DFT results

PET-OMAD-S (machine-learned potential) gives Pb2Cd2S3Se (No. 166) (remark: without LO-TO splitting) a maximum zone-center phonon frequency (no LO-TO splitting) of 231 cm⁻¹.
r2SCAN gives In2Ga2PAs3 (No. 160) (+3% biaxial strain in the (10-10) plane) (remark: without LO-TO splitting) a maximum zone-center phonon frequency (no LO-TO splitting) of 310 cm⁻¹.
LDA predicts that PbSnSe2 (R3m) (remark: without LO-TO splitting) has a maximum zone-center phonon frequency (no LO-TO splitting) of 165 cm⁻¹.
r2SCAN gives CrB2 (P63/mmc) (remark: without LO-TO splitting) a maximum zone-center phonon frequency (no LO-TO splitting) of 1052 cm⁻¹.
HSE06 gives MgCdSSe (No. 123) (remark: without LO-TO splitting) a maximum zone-center phonon frequency (no LO-TO splitting) of 228 cm⁻¹.
As measured, VS2 (P-3m1) has a highest zone-centre phonon of 390 cm⁻¹ (powder, 5 K, far-infrared absorption in a CsI pellet). HSE06 predicts that VS2 (No. 136) (remark: without LO-TO splitting) has a maximum zone-center phonon frequency (no LO-TO splitting) of 439 cm⁻¹.
PBEsol gives LiSbTe2 (No. 99) (remark: without LO-TO splitting) a maximum zone-center phonon frequency (no LO-TO splitting) of 189 cm⁻¹.
PET-MAD-S 1.6 (machine-learned potential) gives MoSbAs (No. 12) (remark: without LO-TO splitting) a maximum zone-center phonon frequency (no LO-TO splitting) of 258 cm⁻¹.
r2SCAN gives V2In (I4/mmm) (-3% biaxial strain in the (001) plane, other dimensions held) (remark: without LO-TO splitting) a maximum zone-center phonon frequency (no LO-TO splitting) of 320 cm⁻¹.
SevenNet-0 (machine-learned potential) gives ordered W0.5Mo2.5Al (No. 115) (remark: without LO-TO splitting) a maximum zone-center phonon frequency (no LO-TO splitting) of 305 cm⁻¹.
HISS+SOC predicts that Cs2Li4PSb (No. 25) (remark: without LO-TO splitting) has a maximum zone-center phonon frequency (no LO-TO splitting) of 461 cm⁻¹.
PBEsol gives MgCN2 (P63/mmc) (at 4.5 GPa) (remark: without LO-TO splitting) a maximum zone-center phonon frequency (no LO-TO splitting) of 2313 cm⁻¹.
PBEsol gives Ag2CuAsTe4 (No. 82) (-1% biaxial strain in the (110) plane) (remark: without LO-TO splitting) a maximum zone-center phonon frequency (no LO-TO splitting) of 194 cm⁻¹.
MACE-MPA-0 (machine-learned potential) gives SrNi2Si2 (No. 139) (remark: without LO-TO splitting) a maximum zone-center phonon frequency (no LO-TO splitting) of 290 cm⁻¹.
PBEsol predicts that YRuIn5 (No. 123) (remark: without LO-TO splitting) has a maximum zone-center phonon frequency (no LO-TO splitting) of 209 cm⁻¹.
HSE06 predicts that InGa3AlP5 (No. 160) (on the lattice of InGa3AlAs5) (remark: without LO-TO splitting) has a maximum zone-center phonon frequency (no LO-TO splitting) of 406 cm⁻¹.
LDA gives Sr2AsCl (No. 166) (remark: without LO-TO splitting) a maximum zone-center phonon frequency (no LO-TO splitting) of 169 cm⁻¹.
LDA predicts that CoMn2Ni (No. 123) (remark: not the ground state; doubtful; without LO-TO splitting) has a maximum zone-center phonon frequency (no LO-TO splitting) of 289 cm⁻¹.
PBEsol predicts that NbW2Pt3 (No. 123) (remark: without LO-TO splitting) has a maximum zone-center phonon frequency (no LO-TO splitting) of 210 cm⁻¹.
PBEsol predicts that Cs2AuCl (R-3m) (remark: without LO-TO splitting) has a maximum zone-center phonon frequency (no LO-TO splitting) of 109 cm⁻¹.
PBEsol gives TlIrTe2 (P-3m1) (on the lattice of KIrTe2) (remark: without LO-TO splitting) a maximum zone-center phonon frequency (no LO-TO splitting) of 175 cm⁻¹.
PBEsol gives Ti2In (P63/mmc) (remark: without LO-TO splitting) a maximum zone-center phonon frequency (no LO-TO splitting) of 275 cm⁻¹.
LDA predicts that AlSnTe3 (P-31m) (+2% biaxial strain in the (0001) plane, other dimensions held) (remark: without LO-TO splitting) has a maximum zone-center phonon frequency (no LO-TO splitting) of 266 cm⁻¹.
EAM (force field) predicts that PtAg3 (Pm-3m) (remark: without LO-TO splitting) has a maximum zone-center phonon frequency (no LO-TO splitting) of 193 cm⁻¹.
As measured, TaP (I41md) has a highest zone-centre phonon of 410.9 cm⁻¹ (non-centrosymmetric body-centred tetragonal (NbAs type), single crystal, 300 K, polarized micro-Raman). MACE-MPA-0 (machine-learned potential) gives TaP (I41md) (remark: without LO-TO splitting) a maximum zone-center phonon frequency (no LO-TO splitting) of 335 cm⁻¹.
PBEsol gives CaCd2PdPt (No. 63) (on the lattice of CaMg2PdPt) (remark: without LO-TO splitting) a maximum zone-center phonon frequency (no LO-TO splitting) of 238 cm⁻¹.
MACE-MPA-0 (machine-learned potential) predicts that TaPtCuAl (No. 216) (remark: without LO-TO splitting) has a maximum zone-center phonon frequency (no LO-TO splitting) of 258 cm⁻¹.
PBEsol gives ordered Hg0.25Mg0.75Te (No. 38) (+2% uniaxial strain along [001]) (remark: without LO-TO splitting) a maximum zone-center phonon frequency (no LO-TO splitting) of 277 cm⁻¹.
r2SCAN predicts that TaCoCu4 (No. 216) (remark: doubtful: a missing or small moment may come from starting with too little spin, or none; without LO-TO splitting) has a maximum zone-center phonon frequency (no LO-TO splitting) of 418 cm⁻¹.
LDA predicts that Cu2ZnI4 (P-42m) (remark: without LO-TO splitting) has a maximum zone-center phonon frequency (no LO-TO splitting) of 186 cm⁻¹.
PBEsol predicts that KSnH (No. 40) (-3% biaxial strain in the (001) plane, other dimensions held) (remark: without LO-TO splitting) has a maximum zone-center phonon frequency (no LO-TO splitting) of 1493 cm⁻¹.
PBEsol gives Mg2CdZn3Se6 (P3m1) (remark: without LO-TO splitting) a maximum zone-center phonon frequency (no LO-TO splitting) of 326 cm⁻¹.